Compound  Symmetry  System  Method  Remark  Result  lab value
Er2OS2  P2_1/c  (10-2) face  DFT-r2SCAN  4f levels left out  semilocal EA 2.80 eV; semilocal ionisation potential IP = E_vac − EV 5.83 eV  -
monticellite (MgCaSiO4)  -  -  DFT-r2SCAN  -  G 59 GPa; Young's modulus E 150 GPa  shear modulus 55.2 GPa (monticellite (olivine), single crystal, 298 K, isotropic average)
LaLi3As2  P-3m1  -  HSE06+D3  -  net magnetization 0.00 μB/atom  -
MgZnSn2As4  I-4  (116) surface  r²SCAN+rVV10  -  surface energy σ 0.85 J/m²  -
CsBiMgSe3  P21/m  -  DFT-HSE06  -  calculated band gap 2.24 eV  -
ScAl3N4  Cm  -  DFT-r2SCAN  -  volumetric mass density 3.33 g cm⁻³; energy above the convex hull of competing phases 157 meV/atom; cohesive energy per atom 5.86 eV/atom  -
MgCs6O4  P6_3mc  -  r²SCAN+rVV10  -  bulk modulus B 26 GPa  -
AuBaO2  C2/m  -  DFT-HSE06  -  HSE06 minimum same-k energy spacing from the lowest conduction band to the next near the conduction band minimum (up to 5 eV) 1.10 eV  -
TaTl3Se2S2  Fmm2  -  HSE06+D3  -  ΔHf -0.65 eV/atom  -
SnHfY  P4/nmm  -  DFT-PBEsol  -  G 38 GPa; Young's modulus E 99 GPa  -
SnGaO2  R-3m  -  DFT-r2SCAN  -  bulk modulus B 147 GPa  -
MgLiSbO4  Imma  (110) face  DFT-r2SCAN  -  surface energy σ 1.08 J/m²  -
Ti3Sc2Ge4  P2_1/c  -  DFT-r2SCAN  -  ΔHf -0.86 eV/atom  -
AlAgSc4Si4  P4/m  (211) face  DFT-r2SCAN  -  surface energy σ 1.42 J/m²  -
GaNaTe2  I4/mcm  -  r²SCAN+rVV10  -  ΔHf -0.71 eV/atom  -
SnGe2O6  P4_2/mnm  -  DFT-r2SCAN  -  ΔHf -1.80 eV/atom  -
RbAgSb2  Cmcm  no spin  r²SCAN+rVV10  -  mean atomic volume 30.7 Å3/atom  -
Ag2BaO2  I4_1/amd  Vac_O⁰ defect  DFT-HSE06  -  ΔM_tot per vacancy 0.00 Bohr magnetons  -
SnIn2ZnAs4  I-42m  -  DFT-HSE06  -  calculated lowest direct bandgap 0.56 eV  -
SrSi7P10  P1  -  evGW0  -  calculated band gap 1.57 eV  -
beta-Ga2O3  C2/m  pH: 7  a Pourbaix diagram (r²SCAN, with tabulated energies of ions and oxides)  -  Pourbaix decomposition energy at pH 7 and 1.23 V 0.00 eV/atom; dissolved plus gaseous atom fraction on an O- and H-free basis (pH = 7, E = 1.23 V) 0.00 %; V(O-containing solid products)/V(parent) at pH 7, E = 1.23 V 0.0  -
In5As3S3  Cm  -  DFT-r2SCAN  -  ΔHf -0.53 eV/atom  -
Ni2SbTe  P-6m2  -  DFT-r2SCAN  -  net magnetization 0.00 μB/atom  -
GaBi3O6  Cmc2_1  (110) face  r²SCAN+rVV10  the crystal distorts in a learned potential  semilocal EA 2.75 eV; semilocal ionisation potential IP = E_vac − EV 5.65 eV  -
monoclinic NbAlO4  C2/m  -  DD-r²SCANH with spin-orbit coupling  -  calculated band gap 6.40 eV  -
sigma-IrTa2  -  (001) face  DFT-r2SCAN  -  surface energy σ 2.92 J/m²  -
In3PdMg  P2_1/c  -  r²SCAN+rVV10  -  bulk modulus B 73 GPa  -
GeTe2O6  P2_1/c  -  DFT-HSE06  -  calculated lowest direct bandgap 5.54 eV; calculated band-gap energy (incl. SOC) 5.41 eV; volumetric mass density 5.06 g cm⁻³; energy above the convex hull of competing phases -13 meV/atom  -
SnSe3  P2_1/m  -  rev-vdW-DF2  -  mean atomic volume 27.7 Å3/atom  -
InCd2LiS4  Cm  -  DFT-r2SCAN  -  G 17 GPa; Young's modulus E 46 GPa  -
SbAsTeSe2  R3m  -  the study of doping limits (r²SCAN+rVV10, against HSE06's band edges)  -  upper limit of the Fermi level under n-type doping, measured down from the CBM 0.27 eV; p-type pinning energy relative to the VBM -0.25 eV; higher of the two doping limits, each measured into the gap from its band edge 0.27 eV  -
Y2FeCrO6  P21/c  neutral O vacancy  r²SCAN+U  -  ΔM_tot per vacancy -2 Bohr magnetons  -